According to DFT (LDA), GaAl6N7 in R3m, rhombohedral has a calculated widest gap near the Fermi level of 2.812 eV and a calculated gap between filled and empty levels of 2.812 eV.
In the lab, InGaZnO4 (R-3m) shows a band gap of 3.5 eV (single crystal). At the HSE06@PBE level, InGaZnO4 in R3m, rhombohedral shows a calculated widest gap near the Fermi level of 3.067 eV and a calculated gap between filled and empty levels of 3.067 eV.
According to r2SCAN+rVV10, Sb4SeTe5 in P1, triclinic has a calculated widest gap near the Fermi level of 0.399 eV and a calculated gap between filled and empty levels of 0.399 eV.
According to DFT-r2SCAN, MgHgSe2 in R3m, rhombohedral has a calculated widest gap near the Fermi level of 0.635 eV and a calculated gap between filled and empty levels of 0.635 eV.
Measurements on WMoS2Se2 (alloy, P63/mmc) find an optical gap of 1.74 eV (nanostructure, UV-Vis absorbance). At the PBE+D3(BJ) level, a neutral S vacancy (site 2 of 4) in WMoS2Se2 in P3m1 (36-atom cell) shows a calculated widest gap near the Fermi level of 0.295 eV and a calculated gap between filled and empty levels of 0.000 eV.
According to DFT-PBE, a neutral Hf vacancy (site 1 of 2) in Hf3ZrO8 in P-4m2 (48-atom cell) has a calculated widest gap near the Fermi level of 3.602 eV and a calculated gap between filled and empty levels of 0.200 eV.
At the r2SCAN+D3(BJ) level, an antimony atom occupying a sulfur lattice site (site 4 of 5) in W2Mo2S5Se3 in P3m1, trigonal (1 in every 15 substituted) shows a calculated widest gap near the Fermi level of 0.318 eV and a calculated gap between filled and empty levels of 0.000 eV.
When MgZn2O3 (alloy, P63mc) is measured, the band gap is 3.99 eV (film, optical transmission). At the PBE0@PBE level, a neutral magnesium-on-zinc antisite defect (site 3 of 4) in MgZn2O3 in P3m1, trigonal (36-atom host supercell) shows a calculated widest gap near the Fermi level of 3.991 eV and a calculated gap between filled and empty levels of 3.991 eV.
At the PBE0 level, LaOH in P4/nmm, tetragonal shows a calculated widest gap near the Fermi level of 4.144 eV and a calculated gap between filled and empty levels of 4.144 eV.
According to DFT-PBE, alpha-Ge3N4 has a calculated widest gap near the Fermi level of 2.298 eV and a calculated gap between filled and empty levels of 2.298 eV.
Experimentally, MgZnO2 (alloy, P63mc) has a band gap of 4.5 eV (film). According to LAK, MgZnO2 in P-4m2, tetragonal has a calculated widest gap near the Fermi level of 2.715 eV and a calculated gap between filled and empty levels of 2.715 eV.
At the DFT-PBEsol level, NaLiTa2O6 in R3, rhombohedral shows a calculated widest gap near the Fermi level of 3.296 eV and a calculated gap between filled and empty levels of 3.296 eV.
Measurements on undoped SnO (P4/nmm) find a band gap of 0.7 eV. According to revPBE+D3, a chlorine atom occupying an oxygen lattice site in SnO in Pmn21, orthorhombic (1 in every 16 substituted) (remark: doubtful: the moment doesn't fit the electron count, so bands are partly filled on this k-mesh) has a calculated widest gap near the Fermi level of 1.199 eV and a calculated gap between filled and empty levels of 0.000 eV.
At the PBE0@PBE level, Mg2STe in Cm, monoclinic (at a (11-20) biaxial strain of +2.4%, indices referred to the ordered structure's axes) shows a calculated widest gap near the Fermi level of 2.725 eV and a calculated gap between filled and empty levels of 2.725 eV.
According to AM05, a nitrogen atom occupying a sulfur lattice site (next to 1 Hf and 2 Sn) in HfTiSn2S8 in C2/m, monoclinic (with 12.5% nitrogen) has a calculated widest gap near the Fermi level of 0.448 eV and a calculated gap between filled and empty levels of 0.000 eV.
According to PBE0, Hg3Zn2CdS3Se3 in P31m has a calculated widest gap near the Fermi level of 1.970 eV and a calculated gap between filled and empty levels of 1.970 eV.
According to rSCAN, a neutral cadmium-on-magnesium antisite defect (site 1 of 2) in Mg2CdZn3O6 in P3m1, trigonal (36-atom host supercell) has a calculated widest gap near the Fermi level of 1.004 eV and a calculated gap between filled and empty levels of 1.004 eV.
According to RPBE, Cl substituting for Se (site 2 of 5) in Cd3Mg3SSe5 in P3m1 (1 in 20) has a calculated widest gap near the Fermi level of 1.314 eV and a calculated gap between filled and empty levels of 0.000 eV.
At the DFT-PBEsol level, a neutral magnesium interstitial in Mg2NCl in R-3m, rhombohedral (28-atom host supercell) shows a calculated widest gap near the Fermi level of 1.786 eV and a calculated gap between filled and empty levels of 0.512 eV.
At the LAK level, Sn substituting for Mg in MgMnO3 in R-3 (1 in 8) shows a calculated widest gap near the Fermi level of 1.909 eV and a calculated gap between filled and empty levels of 0.000 eV.
Measurements on ZnSnO3 (phase not stated) find a band gap of 3.5 eV (1e+20 carriers per cm³). At the HSE06@PBE level, N substituting for O (next to 2 Sn and 1 Zn) in ZnSnO3 in C2/m (8.33% N) shows a calculated widest gap near the Fermi level of 2.287 eV, a calculated gap between filled and empty levels of 2.287 eV, a net spin moment of the cell of 1 μB and a largest spin moment on one atom of 0.284 μB.
According to HSE06@PBE, the neutral oxygen vacancy (next to 6 Mg) in Mg2ZnO3 in P-3m1, trigonal (+1.2% biaxial strain in the (0001) plane (cubic {111}), 24-atom supercell) has a calculated widest gap near the Fermi level of 2.155 eV and a calculated gap between filled and empty levels of 2.063 eV.
According to PBEsol0, Ga3Al3As5Sb in P3m1 has a calculated widest gap near the Fermi level of 1.109 eV and a calculated gap between filled and empty levels of 1.109 eV.
At the DFT-r2SCAN level, the neutral cadmium vacancy in CdHg2SeTe2 in P3m1, trigonal (24-atom host supercell) shows a calculated widest gap near the Fermi level of 0.288 eV and a calculated gap between filled and empty levels of 0.000 eV.
At the HSE06@PBE level, the neutral sulfur vacancy (next to 1 Cd and 3 Mg) in MgCdS2 in P3m1, trigonal (36-atom host supercell) shows a calculated widest gap near the Fermi level of 3.188 eV and a calculated gap between filled and empty levels of 3.188 eV.
At the DFT (LDA) level, ZnGa2O4 in I41/amd shows a calculated widest gap near the Fermi level of 2.173 eV and a calculated gap between filled and empty levels of 2.173 eV.
At the PW91 level, the neutral tantalum vacancy (site 1 of 3) in Ta3NbO10 in Amm2, orthorhombic (28-atom host supercell) shows a calculated widest gap near the Fermi level of 1.698 eV and a calculated gap between filled and empty levels of 0.000 eV.
At the DFT-PBEsol level, a silicon atom occupying a bismuth lattice site in a sheet of Bi2Te3 (with 12.5% silicon) (remark: doubtful: the moment doesn't fit the electron count, so bands are partly filled on this k-mesh) shows a calculated widest gap near the Fermi level of 0.453 eV and a calculated gap between filled and empty levels of 0.000 eV.
Measurements on MgSe (zinc blende, F-43m) find a band gap of 4.05 eV (300 K). According to DFT-PBEsol, wurtzite MgSe in P63mc, hexagonal has a calculated widest gap near the Fermi level of 2.522 eV and a calculated gap between filled and empty levels of 2.522 eV.
According to PW91, a fluorine atom occupying an oxygen lattice site (4-fold site) in Sc2ZnGeO6 in R3, rhombohedral (with 16.7% fluorine) has a calculated widest gap near the Fermi level of 1.799 eV and a calculated gap between filled and empty levels of 0.000 eV.
At the r2SCANh level, Mg3SSeTe in Imm2, orthorhombic shows a calculated widest gap near the Fermi level of 3.028 eV and a calculated gap between filled and empty levels of 3.028 eV.
When undoped CdP2 (phase not stated) is measured, the band gap is 2.02 eV. At the HSE06@PBE level, an antimony atom occupying a phosphorus lattice site (site 2 of 2) in CdP2 in Pna21, orthorhombic (1 in every 16 substituted) shows a calculated widest gap near the Fermi level of 2.002 eV and a calculated gap between filled and empty levels of 2.002 eV.